Simulation summary

Q: What does GGA-PBEsol give for trigonal Sc2In3Ga3N8 (P3m1)?
A: The harmonic average of the effective mass of holes over crystal directions is 0.404 m₀, the Voigt–Reuss–Hill shear modulus is 60.95 GPa, the E_VRH is 161.4 GPa, the single-crystal elastic constant C11 is 239.8 GPa and the single-crystal elastic constant C12 is 109.8 GPa.

Q: What does GGA-PBEsol give for trigonal PbCd2Se3 (P3m1)?
A: The harmonic average of the effective mass of holes over crystal directions is 0.833 m₀.

Q: What does GGA-PBEsol give for cubic NaTl2AlF6 (Fm-3m)?
A: The harmonic average of the effective mass of holes over crystal directions is 1.048 m₀, the Voigt–Reuss–Hill shear modulus is 20.98 GPa, the E_VRH is 55.47 GPa, the single-crystal elastic constant C11 is 81.03 GPa and the single-crystal elastic constant C12 is 37.30 GPa.

Task: estimate the r2SCAN+rVV10 result for rhombohedral Ag3NO3S (R3c) (remark: doubtful).
Answer: harmonic average of the effective mass of holes over crystal directions 2.176 m₀

Q: What does HSE give for tetragonal In4PAs2Sb (P-42m) (remark: doubtful: the gap is so narrow that the bands may be inverted)?
A: The harmonic average of the effective mass of holes over crystal directions is 0.063 m₀.

Task: estimate the TM result for monoclinic Rb2AcYTe2S2 (P2/m).
Answer: harmonic average of the effective mass of holes over crystal directions 0.442 m₀ and ΔH_mix relative to Rb2AcYTe4 (P2/m) and Rb2AcYS4 (P2/m) 43.77 meV atom⁻¹

Q: What does GGA-PBEsol give for rhombohedral CdIn2SiO6 (R-3)?
A: The harmonic average of the effective mass of holes over crystal directions is 1.603 m₀, the Voigt–Reuss–Hill shear modulus is 71.63 GPa, the E_VRH is 186.7 GPa, the single-crystal elastic constant C11 is 311.4 GPa and the single-crystal elastic constant C12 is 143.7 GPa.

Q: What does WC give for orthorhombic Ba2SrZnS4 (Cmmm)?
A: The harmonic average of the effective mass of holes over crystal directions is 0.510 m₀.

Task: estimate the EV93 result for orthorhombic Sb2SiO5 (Cmc2_1).
Answer: harmonic average of the effective mass of holes over crystal directions 1.975 m₀

Q: What does HSE give for rhombohedral BaSrAsBr (R3m) (remark: doubtful)?
A: The harmonic average of the effective mass of holes over crystal directions is 1.457 m₀.

Task: estimate the r²SCAN result for orthorhombic MgHg3S2Se2 (Fmm2).
Answer: harmonic average of the effective mass of holes over crystal directions 0.183 m₀

Task: estimate the r²SCAN result for rhombohedral RbMg2BO3Br2 (R32).
Answer: harmonic average of the effective mass of holes over crystal directions 2.306 m₀

Q: What does r²SCAN give for tetragonal BePb3S4 (I-42m)?
A: The harmonic average of the effective mass of holes over crystal directions is 0.480 m₀.

Q: What does SOGGA give for rhombohedral CdPb3S3Se (R3m)?
A: The harmonic average of the effective mass of holes over crystal directions is 0.641 m₀.

Task: estimate the r²SCAN result for orthorhombic InAl4As3P2 (Imm2).
Answer: harmonic average of the effective mass of holes over crystal directions 0.320 m₀, Voigt–Reuss–Hill shear modulus 43.41 GPa, E_VRH 109.9 GPa, polycrystalline Poisson's ratio ν (Hill average) 0.265 and empirically predicted hardness H_V 6.555 GPa

Q: What does r²SCAN give for orthorhombic ZnV2O6 (Amm2) (remark: doubtful)?
A: The harmonic average of the effective mass of holes over crystal directions is 1.727 m₀.

Q: What does r²SCAN give for monoclinic Na4GaICl4 (C2/m) (remark: doubtful: two programs disagree under PBEsol)?
A: The harmonic average of the effective mass of holes over crystal directions is 1.058 m₀.

Q: What does HISS give for rhombohedral Mn2YBiO6 (R3) (remark: doubtful)?
A: The harmonic average of the effective mass of holes over crystal directions is 0.845 m₀.

Q: What does GGA-PBEsol give for Cd2GeSiP4 (I-4)?
A: The harmonic average of the effective mass of holes over crystal directions is 0.234 m₀, the Voigt–Reuss–Hill shear modulus is 38.58 GPa, the E_VRH is 99.34 GPa, the single-crystal elastic constant C11 is 116.5 GPa and the single-crystal elastic constant C12 is 58.31 GPa.

Task: estimate the r²SCAN result for Ba3P2S8 (R-3m).
Answer: harmonic average of the effective mass of holes over crystal directions 1.088 m₀

Task: estimate the GGA-PBEsol result for tetragonal ScGaAlN3 (I4mm).
Answer: harmonic average of the effective mass of holes over crystal directions 0.318 m₀, Voigt–Reuss–Hill shear modulus 156.8 GPa, E_VRH 381.3 GPa, single-crystal elastic constant C11 447.6 GPa and single-crystal elastic constant C12 51.54 GPa

Task: estimate the DFT-LDA result for orthorhombic InGa2Al2P5 (Imm2).
Answer: harmonic average of the effective mass of holes over crystal directions 0.262 m₀

Q: What does r²SCAN give for tetragonal Tl2SeBr6 (I4/m) (remark: doubtful)?
A: The harmonic average of the effective mass of holes over crystal directions is 1.528 m₀.

Q: What does r2SCAN+D3(BJ)-ATM give for tetragonal NaAlPo2 (I4/mcm) (remark: doubtful)?
A: The harmonic average of the effective mass of holes over crystal directions is 0.420 m₀.

Task: estimate the DFT-LDA result for trigonal CsCaSbBr6 (P312).
Answer: harmonic average of the effective mass of holes over crystal directions 2.640 m₀, Voigt–Reuss–Hill shear modulus 2.96 GPa, E_VRH 7.98 GPa, single-crystal elastic constant C11 25.56 GPa and single-crystal elastic constant C12 18.48 GPa

Task: estimate the r²SCAN result for monoclinic BaBeGeO4 (Cm) (remark: doubtful).
Answer: harmonic average of the effective mass of holes over crystal directions 2.160 m₀

Task: estimate the TASK result for tetragonal Be2CdHgSe4 (I-4).
Answer: harmonic average of the effective mass of holes over crystal directions 0.457 m₀

Q: What does DFT-LDA give for CuAlO2 (Pna21) (remark: doubtful: the gap is so narrow that the bands may be inverted)?
A: The harmonic average of the effective mass of holes over crystal directions is 6.226 m₀.
Experiment gives CuAlO2 (delafossite 3R, R-3m) a hole mass of 0.9 m_e (single crystal, in the basal plane, 300 K, ARPES).

Task: estimate the r²SCAN result for rhombohedral CaPtBr6 (R-3).
Answer: harmonic average of the effective mass of holes over crystal directions 1.816 m₀

Task: estimate the WC result for trigonal KAsS2 (P-3m1).
Answer: harmonic average of the effective mass of holes over crystal directions 0.923 m₀

Task: estimate the MS2 result for cubic Cs3SO4Cl (P-43m) (remark: doubtful).
Answer: harmonic average of the effective mass of holes over crystal directions 6.014 m₀

Task: estimate the GGA-PBEsol result for monoclinic MgCd3S2Te2 (Cm) (remark: doubtful).
Answer: harmonic average of the effective mass of holes over crystal directions 0.245 m₀